Simulation summary

GW (G0W0@PBE) predicts that cubic aluminum nitride (space group F-43m) has a theoretical min. direct gap of 5.568 eV. When AlN (F-43m) is measured, the smallest direct gap is 5.93 eV (film, spectroscopic ellipsometry).
PBE+SOC predicts that WHfC2 (space group R-3m) has a density of states within about 0.2 eV of the Fermi energy of 0.289 states/eV per atom and an average band velocity magnitude at E_F of 5.898 10⁵ m/s.
PBE+D3(BJ) predicts that Sn2TiS6 (space group P-3m1) has a ρ_calc of 4.181 g/cm3, a mean NN distance of 2.525 Å, an a-axis lattice constant of 3.577 Å, a cell parameter along the c axis of 17.12 Å and a ⟨d_NN⟩ (S site, 3-fold coordination) of 2.525 Å.
DFT-PBEsol predicts that CoAg2Al (space group P3m1) (at 15 GPa) has a net spin moment of 0.17 μB per atom.
HSE06@PBE gives Mg2GeO2Se2 (space group Cm) (-4.5% uniaxial strain parallel to [010]) a theoretical energy band gap of 1.43 eV.
DFT-PBE predicts that wurtzite aluminum antimonide (space group P63mc) ((0001) in-plane biaxial strain of +2.4%) has an a-axis lattice constant of 4.500 Å, a cell parameter along the c axis of 7.160 Å, a ρ_calc of 3.934 g/cm3, a mean NN distance of 2.713 Å, a minimum first-shell distance around Sb of 2.713 Å and a first-shell Sb bond distance (max.) of 2.739 Å. In experiments on unstrained AlSb (F-43m), the density is 4.26 g/cm³ (300 K).
LDA (VWN) predicts that AlCuAgPt (space group Pmmm) has a density of states within about 0.2 eV of the Fermi energy of 0.364 states/eV per atom and an average band velocity magnitude at E_F of 7.242 10⁵ m/s.
DFT-PBEsol gives Al3Cu2Ag2 (space group I4mm) ((001) in-plane biaxial strain of +1%) an average volume per atom of 14.5 Å³ per atom.
DFT-PBE gives Ni3Pb2S2 (space group R-3m) (remark: doubtful: it includes the strain energy of another functional's geometry) a ΔH_f of -0.31 eV/atom.
DFT-PBE predicts that RhSi (rhodium silicide) (space group P21/c) (-3.6% uniaxial strain parallel to [001]) has a first-shell Si bond distance (max.) of 2.849 Å and a strain averaged over the two transverse directions of 0.746 %.
DFT-PBE gives MoSi4C5 (space group P3m1) (+2.4% uniaxial strain parallel to [11-20]) a theoretical energy band gap of 0.00 eV.
DFT-PBE gives TaMoO4 (space group P21/c) (+3.38% shear strain between [001] and [010]) a largest atomic spin magnetic moment of 2.369 μB, an E_strained − E_unstrained of 3.771 meV atom⁻¹ and a stress in shear of 3.259 GPa.
DFT (LDA) predicts that Sr2RuBiO6 (space group Fm-3m) (remark: not the ground state; doubtful: it includes the strain energy of another functional's geometry) has a ΔH_f of -2.19 eV/atom.
DFT (LDA) predicts that CdGeSe2 (space group I4/mcm) has a total density of states (TDOS) at E_F of 0.448 states/eV per atom.
DFT-PBEsol predicts that Ag3CuNi2Sn2 (space group Pm) has a ⟨d_NN⟩ (Ni site, 12-fold coordination) of 2.796 Å.
r²SCAN+D3(BJ) predicts that MoWNbS6 (space group Cm) ((010) in-plane biaxial strain of -1.5%) has an a-axis lattice constant of 12.01 Å, a lattice parameter b of 3.247 Å, a cell parameter along the c axis of 9.450 Å, a ρ_calc of 5.876 g/cm3, a mean NN distance of 2.401 Å and a minimum first-shell distance around Mo of 2.385 Å.
DFT-PBEsol predicts that a nanosheet of ScGe2SbS5 (both in-plane lattice constants changed by +1%) (remark: doubtful) has an ionization potential (IP) of 6.59 eV.
DFT (LDA) predicts that ordered Zr0.5Ti0.5O2 (space group Cmmm) (under biaxial strain of +1% in the (001) plane, other dimensions fixed) (remark: doubtful) has an electron band mass of 0.88 m₀.
PBE+D3(BJ) gives β-GaSe (space group P63/mmc) (-1% biaxial strain in the (0001) plane) an average volume per atom of 24.2 Å³ per atom. Experimentally, unstrained GaSe (P63/mmc) has a volume of 24.13 Å³/atom (diffraction).
PBE+D3(BJ) gives Mo3ReS8 (space group P-6m2) (-1.5% uniaxial strain along [1-100]) a strain averaged over the two transverse directions of 0.272 %.
PBE+D3(BJ) predicts that SnNbS2Se2 (space group P3m1) (at 4 GPa) has an average volume per atom of 19.8 Å³ per atom.
DFT-PBEsol gives L12 AlZr3 an average volume per atom of 20.3 Å³ per atom. Experiment gives it a volume of 21.18 Å³/atom (diffraction).
DFT-PBE gives NiLa2S4 (space group I4/mmm) (-1% uniaxial strain parallel to [001]) a net spin moment of 0.15 μB per atom.
DFT-PBEsol predicts that RbLuAsI (space group R3m) (at 4 GPa) (remark: without LO-TO splitting) has a highest phonon wavenumber at q = 0 (without LO–TO splitting) of 187 cm⁻¹.